Calculated properties

scandium oxide Sc₂O₃ in C2/m, on the lattice of In2O3 by PBEsol → highest zone-centre vibration of the computed cell 595.8 cm⁻¹
Nb2TiVS8 in Cm, +3% biaxial strain in the (001) plane, other dimensions held by PBEsol → density of states within about 0.4 eV of the Fermi level 0.483 states/eV per atom, spin polarisation near the Fermi level 28.09 %, largest spin moment on one atom 1.094 μB, energy relative to the unstrained cell 19.85 meV/atom, mean in-plane stress, positive in tension 4.682 GPa
ilmenite KSbO₃ by CHGNet 0.3.0 (machine-learned potential) → elastic constant C44 23.24 GPa, Poisson's ratio (Hill average) 0.326, longitudinal speed of sound in a polycrystal 4.961 km/s, transverse speed of sound in a polycrystal 2.523 km/s, elastic Debye temperature 333.5 K
Sr2TiCrO6 in P4/mmm, -1.5% biaxial strain in the (001) plane by PET-OMat-S (machine-learned potential) → energy relative to the unstrained cell 4.863 meV/atom, mean in-plane stress, positive in tension -4.633 GPa
CoNi6Al in P4/mmm by PBE → volume 11.1 Å³/atom
lutetium bismuth phosphide Lu₄Bi₃P in Pm-3m, on the lattice of Lu4Sb3P by PBE (remark: doubtful) → bulk modulus 78 GPa
intermetallic Al₃GaBi₄ in P-43m, -1% biaxial strain in the (001) plane by PET-MAD-S 1.6 (machine-learned potential) → volume 32.0 Å³/atom
tantalum niobium nitride TaNb₅N₆ in C2/m, +2% biaxial strain in the (001) plane by optB88-vdW → density of states within about 0.4 eV of the Fermi level 0.405 states/eV per atom
TaNbP2 in P-6m2 by PBE → volume 16.2 Å³/atom
copper lead tin sulfide Cu₂PbSnS₅ in P3m1, at 2 GPa by LDA → density of states within about 0.2 eV of the Fermi level 0.591 states/eV per atom
α-SnO in P4/nmm, -1% biaxial strain in the (001) plane by LDA → volume 16.3 Å³/atom; vs experiment: unstrained SnO (P4/nmm): volume 18.13 Å³/atom (296 K, diffraction)
Hf₃Nb₄C₃N₄ in Cm, +1% uniaxial strain along [010] by SevenNet-l3i5 (machine-learned potential) → energy relative to the unstrained cell 1.072 meV/atom, uniaxial stress, positive in tension 2.974 GPa
gallium aluminum nitride GaAl₃N₄ in R-3m, -1.5% biaxial strain in the (11-20) plane by PBE → lattice constant c 28.15 Å, density 5.025 g/cm³, mean distance to the nearest neighbour 2.021 Å, shortest distance from Al to its first shell of neighbours 2.009 Å, longest distance from Al to its first shell of neighbours 2.042 Å, strain normal to the (11-20) plane 0.507 %
anatase-type ZrO2 in I41/amd, +1.5% uniaxial strain along [001] by HSE06@PBE → calculated band gap 5.97 eV; vs experiment: ZrO2 (phase not stated): band gap 5.8 eV (gate oxide)
SiO₂ in P6₃22, +1.2% biaxial strain in the (0001) plane by PBE (remark: without LO-TO splitting) → highest zone-center phonon frequency 1225 cm-1; vs experiment: unstrained SiO2 (rutile (stishovite), P42/mnm): highest zone-centre phonon 967 cm⁻¹ (Raman scattering)
niobium tantalum oxide Nb₃TaO₈ in C222 by PBEsol → density of states within about 0.4 eV of the Fermi level 0.211 states/eV per atom
Si₂GeSn in P3m1, -1.6% uniaxial strain along [11-20] by PBE → calculated band gap 0.00 eV
NbWSe4 in P-3m1 by GFN1-xTB (tight binding) → density of states within about 0.4 eV of the Fermi level 0.549 states/eV per atom
TiSeN2S in I-4m2, on the lattice of HfSeN2S by PBE+SOC → density of states within about 0.2 eV of the Fermi level 0.710 states/eV per atom
BaPbSn2O6 in P4/mmm, -1% uniaxial strain along [110] by PBE → lattice constant a 4.144 Å, lattice constant c 8.329 Å, density 7.872 g/cm³, mean distance to the nearest neighbour 2.239 Å, shortest distance from Sn to its first shell of neighbours 2.059 Å, longest distance from Sn to its first shell of neighbours 2.106 Å
niobium cobalt telluride NbCoTe₂, ultrathin sheet, +1% biaxial strain in its plane by PBE → work function 4.38 eV
L12 LaPd3 in Pm-3m by PBE → density of states within about 0.2 eV of the Fermi level 0.254 states/eV per atom, mean Fermi velocity 7.339 10⁵ m/s, shear modulus (Hill average) 46.37 GPa, Young's modulus (Hill average) 121.7 GPa, elastic constant C11 163.0 GPa, elastic constant C12 80.13 GPa
chromium oxide CrO₃ in Ama2, +0.8% biaxial strain in the (010) plane by PBE+D3(BJ) → longest distance from Cr to its first shell of neighbours 1.758 Å, strain normal to the (010) plane -0.831 %
Pt₂Ru₂GeSi₃ in Pm by MACE-MPA-0 (machine-learned potential) (remark: without LO-TO splitting) → highest zone-center phonon frequency 374 cm-1
ZrGeO₄ in Cmmm, on the lattice of TiGeO4 by MS2 → calculated smallest direct gap 1.976 eV
silver copper germanide Ag₅CuGe₂ in Pmm2, on the lattice of Ag5CuSn2 by PBEsol → density of states within about 0.2 eV of the Fermi level 0.281 states/eV per atom
V₂SnSiO₈ in Imm2, on the lattice of SnSiGe2O8 by PBEsol → mean distance to the nearest neighbour 1.834 Å, mean distance from the V site to its 6 nearest neighbours 1.921 Å
Zr2N in P42/mnm by MACE-MPA-0 (machine-learned potential) → volume 16.3 Å³/atom
tin platinum sulfide SnPtS₄ in P-3m1 by HSE06 → calculated band gap 1.27 eV
Hf₄Al₂CN in P-3m1 by PBEsol → formation energy -0.98 eV/atom
intermetallic TaWMo₂ in P2/m, +1% biaxial strain in the (001) plane by SevenNet-l3i5 (machine-learned potential) → volume 16.6 Å³/atom
intermetallic FePtPdNi in Pmmm, +2% uniaxial strain along [001] by optB86b-vdW → net magnetic moment 1.16 μB/atom